Simulation summary

Ni$_2$Rh$_5$Mn (I4/mmm, tetragonal)
functional: PET-OMat-S (machine-learned potential)
cell volume per atom: 13.1 Å³/atom

Bi$_4$TiZr$_3$ (P3m1, trigonal)
functional: r2SCAN
cell volume per atom: 26.0 Å³/atom

MgPb3Sn2Se6 (P3m1)
functional: PBEsol
cell volume per atom: 26.4 Å³/atom

akimotoite (MgSiO$_3$) (R$\bar{3}$, rhombohedral), uniaxial strain ε = -3% along [1$\bar{1}$00]
functional: HSE06
cell volume per atom: 8.6 Å³/atom
measured: unstrained MgSiO3 (R-3): volume 8.75 Å³/atom (diffraction)

RaAs2O6 (P-31m)
functional: PET-MAD-S 1.6 (machine-learned potential)
cell volume per atom: 14.0 Å³/atom

GaIn$_3$Ag$_4$Ba$_2$ (P$\bar{4}$m2, tetragonal), uniaxial strain ε = +0.5% along [110]
functional: PBEsol
cell volume per atom: 25.2 Å³/atom

AlB2-type TiB2 (P6/mmm)
functional: PBEsol
cell volume per atom: 8.4 Å³/atom
measured: volume 8.59 Å³/atom (diffraction)

Co$_2$YSi$_2$ (I4/mmm, tetragonal), under an applied pressure of 20 GPa
functional: r2SCAN
cell volume per atom: 13.0 Å³/atom